First-principles data

We ran OFR2 on a neutral Rh-on-Pt antisite in Sr2Rh3Pt (R-3m) (24-atom cell) and found that its density of states within about 0.4 eV of the Fermi energy is 1.023 states/eV per atom. We ran DSH on germanium disulphide (I-42d) and found that its calculated widest gap in the density of states around EF is 4.300 eV and its calculated energy of the lowest unoccupied state relative to the highest occupied state is 4.300 eV. Experiment gives GeS2 (amorphous) an optical gap of 3.07 eV. When a (110) slab of Y4AgAl3 (P4/mmm) (d_slab = 7.5 Å) is calculated with r²SCAN, the γ_surf is 1.18 J/m^2. When V_Br^{0} in La5Sn3Br (P6_3/mcm) (36-atom host supercell, chemical potentials taken from the elemental phases) is calculated with HSE06 (remark: doubtful: it includes the strain energy of another functional's geometry), the E_f is 3.36 eV. We ran r²SCANh on In_Mg (site 1 of 2) in β-magnesium molybdate (1 in every 4 substituted) and found that its calculated widest gap in the density of states around EF is 3.808 eV, its calculated energy of the lowest unoccupied state relative to the highest occupied state is 0.232 eV, its total spin moment per cell is 1 μB and its max. atomic spin moment ms is 0.327 μB. As measured, MgMoO4 (C2/m) has an optical gap of 4.97 eV (the energy at which the edge's Urbach tails converge, from 100 to 500 K, by optical absorption, on a single crystal). When Ga_Ge in ScRu2Ge2 (I4/mmm) (x_Ga = 25%) is calculated with OFR2, the density of states within about 0.4 eV of the Fermi energy is 0.551 states/eV per atom. When a (100) slab of YAu3Ga2 (C2/m) (d_slab = 15.2 Å) is calculated with PBEsol, the calculated band gap Eg is 0.00 eV. We ran HSE06 on the (100) surface of Pd5Sn (C2/m) (12.4 Å film) and found that its WF is 4.64 eV. We ran LDA on a (100) slab of HfGe2BiO8 (I-4m2) (d_slab = 6.8 Å) (remark: doubtful: it includes the strain energy of another functional's geometry) and found that its γ_surf is 0.92 J/m^2. When a (010) slab of RaCoN3 (C2/m) (d_slab = 6.7 Å) is calculated with HISS (remark: doubtful: the run may have ended in a false, metastable or unconverged electronic or spin state), the calculated band gap Eg is 0.00 eV. We ran PBEsol on Ge_Si in Pt2ZnSi2 (C2/m) (x_Ge = 8.33%) and found that its density of states within about 0.4 eV of the Fermi energy is 0.278 states/eV per atom. When a neutral Ti vacancy (14-fold site) in Ti5Ge2Si (Fmmm) (32-atom cell) is calculated with PBEsol, the density of states within about 0.4 eV of the Fermi energy is 1.020 states/eV per atom. We ran r²SCAN on Br_Cl in GdWO4Cl (C2/m) (1 in every 4 substituted) and found that its total spin moment per cell is 28 μB and its max. atomic spin moment ms is 6.754 μB. When BaSr4La (Amm2) is calculated with vdW-DF-C09, the density of states within about 0.4 eV of the Fermi energy is 1.608 states/eV per atom. We ran PBEsol on Sr2CdGe2OS6 (P-42_1m) and found that its average ε∞ is 5.046, its long-wavelength index of refraction (isotropic average) is 2.246 and its refractive index difference ne − no is 0.121. When Sb_In^{0} (site 2 of 3) in In3AlAs2Sb2 (P1) (32-atom host supercell, chemical potentials taken from the elemental phases) is calculated with rev-vdW-DF2 (remark: doubtful: it includes the strain energy of another functional's geometry), the E_f is 1.39 eV. We ran r²SCAN on Pb_In in a sheet of InSbSe3 (1 in every 4 substituted) (remark: doubtful) and found that its WF is 5.46 eV. We ran r²SCAN+SOC on ordered Hf0.5Zr0.375Ti0.125 (Pmn2_1) and found that its density of states within about 0.4 eV of the Fermi energy is 0.961 states/eV per atom. When LaWO4 (C2/c) is calculated with r²SCAN, the E_f is -2.91 eV per atom. When rock-salt sodium hydride is calculated with PBEsol, the aggregate compressional wave velocity VP is 5.959 km s⁻¹, the transverse wave speed cT in a polycrystalline solid is 3.753 km s⁻¹ and the Debye temperature from elastic constants is 513.3 K. We ran HSEsol on a (010) slab of imiterite (Ag2HgS2) (d_slab = 11.8 Å) and found that its electron affinity is 4.44 eV. We ran PBEsol on a (001) slab of SrRhAs (P2_13) (d_slab = 9.7 Å) and found that its WF is 3.48 eV. We ran HSE06 on Ni_Co^{0} in ZrCoNiZn (F-43m) (32-atom simulation cell) (remark: doubtful) and found that its max. atomic spin moment ms is 1.578 μB. When a (101) slab of Y4Ag (I4/mmm) (d_slab = 3.5 Å) is calculated with r²SCAN, the WF is 2.97 eV.